DFT results

WC predicts that Au6CoPd (I4/mmm) has a net spin moment of 0.25 μB/atom.

GGA-PBEsol predicts that Ca2NiO3F (P4/nmm) has a DOS within ~0.4 eV of E_F of 0.249 states/eV per atom, an electron spin polarization in an energy window around E_F of 29.74 %, a polycrystalline shear modulus in the Voigt-Reuss-Hill approximation of 46.70 GPa, a Young's modulus E in the Hill approximation of 125.1 GPa, a C11 of 216.8 GPa and a C12 of 87.99 GPa.

r2SCAN+rVV10 gives NbRu3 (I4/mmm) (-3.6% uniaxial strain along [001]) a DOS within ~0.2 eV of E_F of 1.039 states/eV per atom, a mean Fermi speed of 4.558 10⁵ m/s, a strain energy per atom of 15.38 meV atom⁻¹ and a uniaxial stress (tension positive) of -8.752 GPa.

r²SCAN predicts that V5Nb (P-3m1) (+1% uniaxial strain along [0001]) has a computed band gap of 0.00 eV.

r²SCAN predicts that Be2Ge (Fm-3m) has a DOS within ~0.2 eV of E_F of 0.065 states/eV per atom, a polycrystalline shear modulus in the Voigt-Reuss-Hill approximation of 64.85 GPa, a Young's modulus E in the Hill approximation of 159.1 GPa, a C11 of 152.9 GPa, a C12 of 69.10 GPa and a C44 of 86.92 GPa.

DFT-LDA gives GaAl2N2As (P3m1) a DOS within ~0.4 eV of E_F of 0.134 states/eV per atom.

r2SCAN+SOC predicts that Ni2TiSc (P4/mmm) has a DOS within ~0.2 eV of E_F of 0.904 states/eV per atom.

HSE gives Hf2FeN (P63/mmc) a net spin moment of 0.37 μB/atom.

HSE gives SbNi2GaO6 (R3) a computed direct gap E_g,dir of 3.253 eV and a maximum site-projected spin moment of 1.727 Bohr magnetons.

r²SCAN gives Ga3InAsSb3 (P3m1) a computed band gap of 0.00 eV.

DFT-LDA gives RuO4 (C2/c) (remark: doubtful) a hole effective mass (harmonic mean over directions) of 4.023 m_0.

r²SCAN gives ordered Ge0.5Si3.5C (R3m) (-1% biaxial strain in the (11-20) plane) a cell volume per atom of 16.2 Å^3/atom.

MACE-MPA-0 (machine-learned potential) gives Al5PAs3Sb (C222) (C2 order with 40% unlike pairs) a ΔH_f of -0.42 eV per atom.

r²SCAN gives NbTiC (P-3m1) (P-3m1 order with 12% unlike pairs) a DOS within ~0.4 eV of E_F of 0.676 states/eV per atom.

SevenNet-l3i5+D3(BJ) (machine-learned potential) gives C8H20AuF6N4P (C2/m) (at 3 GPa) a cell volume per atom of 8.2 Å^3/atom. Experiment gives C8H20AuF6N4P (C2/m) at ambient pressure a volume of 9.40 Å³/atom (90 K, diffraction).

PBE0 predicts that SnSrTeO6 (P312) has a cell volume per atom of 14.6 Å^3/atom.

r²SCAN gives Hf3Ni (Cmcm) a ρ_calc of 12.86 g cm⁻³, a mean nearest-neighbour distance of 2.600 angstrom, an a of 3.200 angstrom, a cell parameter along the b axis of 10.78 angstrom, a length of lattice vector c of 8.894 angstrom and an average of the 6 shortest interatomic distances from the Ni site of 2.605 angstrom.

PBE0 gives Si6H22N2O6P2 (P21/c) a computed band gap of 5.81 eV.

r2SCAN+D3(BJ) predicts that Pt2ZnGe2 (P-3m1) (at 4 GPa) has a computed band gap of 0.00 eV.

HSE gives In4GaScP6 (Pmm2) a computed direct gap E_g,dir of 1.852 eV.

DFT-LDA gives CBrN (R3m) (on the lattice of CIN) a C33 of 52.97 GPa, a C44 of 1.96 GPa and a Poisson's ratio (Voigt–Reuss–Hill average) of 0.173.

GGA-PBEsol gives Rh4FeZr (F-43m) a ΔH_f of -0.17 eV per atom.

HSE gives InZr3N (Pm-3m) (-2% uniaxial strain along [001]) a computed band gap of 0.00 eV.

HSE predicts that B2 ruthenium aluminide (Pm-3m) (+3% shear strain between [001] and [110]) has a DOS within ~0.2 eV of E_F of 0.626 states/eV per atom, a mean Fermi speed of 6.708 10⁵ m/s, a strain energy per atom of 5.444 meV atom⁻¹ and a shear component of the stress tensor of 4.302 GPa.

PBE0 gives Si2HCl5 (P21/c) (+3.6% uniaxial strain along [001], other dimensions held) a computed direct gap E_g,dir of 6.951 eV.

MACE-MPA-0 (machine-learned potential) predicts that TaCaBa2O6 (C2/m) has a wavenumber of the lowest-lying optical phonon at the Brillouin zone centre (negative if imaginary) of 18.81 cm^-1.

r2SCAN+rVV10 gives MgCoSn2O6 (R3) a m_e* of 0.29 m_0.

SevenNet-l3i5 (machine-learned potential) gives Ni3Ta2 (P4/nmm) (remark: without LO-TO splitting) a highest Γ-point phonon frequency of 268 cm^-1.

HSE predicts that TiBaAs2O8 (P-3) (+4.5% biaxial strain in the (0001) plane, other dimensions held) has a mean nearest-neighbour distance of 1.822 angstrom, a shortest O–neighbor distance in the first coordination shell of 1.662 angstrom and a longest O–neighbour distance in the first coordination sphere of 1.942 angstrom.

AM05 gives AlInPSb (P21/m) (remark: doubtful: it includes the strain energy of another functional's geometry) a ΔH_f of -0.09 eV per atom.

r²SCAN gives NiMg4STe4 (I-4) a ρ_calc of 3.924 g cm⁻³, a mean nearest-neighbour distance of 2.515 angstrom, an a of 9.828 angstrom, a length of lattice vector c of 6.120 angstrom and an average of the 4 shortest interatomic distances from the Ni site of 2.562 angstrom.

SOGGA11 gives CoLa2MgO6 (R-3) a computed band gap of 0.00 eV.